[r²SCAN] B2 CoAl [Pm3̄m, No. 221]: volume per atom = 11.3 Å3/atom
[PET-MAD-S 1.6 (machine-learned potential)] chalcopyrite MgSiP₂ [I4̄2d, No. 122]: volume per atom = 21.0 Å3/atom [experiment: volume 20.65 Å³/atom (diffraction)]